First-principles data

MgCdZnO3 (space group No. 156), point defect Li(Zn), 1/4 substitution by DFT (PBE) → lattice constant a 3.131 Å, lattice constant c 7.746 Å, mean distance from the doped site to its 6 nearest neighbours 2.211 Å, change in volume per atom -1.034 %
CrBO3 (space group R-3c) by DFT (r2SCAN) → lattice constant a 4.587 Å, lattice constant c 14.28 Å [expt.: a = 4.573, c = 14.23 Å (diffraction)]